Calculated properties

With mBEEF, we obtain for Ti3Ir2Pt (#123) a volume of 14.7 Å³ per atom.
With PBEsol, we obtain for Sr2MnHgO2Se2 (#8) a formation energy of -1.57 eV per atom.
With r2SCAN+SOC, we obtain for KNaBa2Br6 (#146) (ε_biax = +0.75% in the (0001) plane) a volume of 39.7 Å³ per atom.
Calculations on Hf2Ge (#140) with PET-OMat-S (machine-learned potential) (remark: without LO-TO splitting) yield a highest zone-center phonon of 244 cm⁻¹.
With r2SCAN, we obtain for rhombohedral V2O3 (ε_biax = +1% in the (11-20) plane) a density of states within about 0.2 eV of the Fermi level of 0.466 states/eV per atom, a spin polarisation near the Fermi level of 100 % and a largest spin moment on one atom of 1.652 μB. Experiment gives unstrained V2O3 (R-3c) an ordered moment of 1.2 μB (for V).
Calculations on hexagonal close-packed Ti (ε_biax = +1.5% in the (10-10) plane) with HSE03 yield a calculated band gap of 0.00 eV. When unstrained Ti (P63/mmc) is measured, the band gap is 0 eV (a metal, no gap).
Calculations on InGaPSb (#156) ((0001)-plane biaxial strain: -3%, cell clamped out of plane) with PBEsol yield a density of states within about 0.2 eV of the Fermi level of 0.221 states/eV per atom, a mean Fermi velocity of 3.968 10⁵ m/s, an energy relative to the unstrained cell of 18.74 meV/atom and a mean in-plane stress, positive in tension of -3.834 GPa.
Calculations on Mg4AuAl (#97) with HSE06 yield a density of states within about 0.2 eV of the Fermi level of 0.366 states/eV per atom.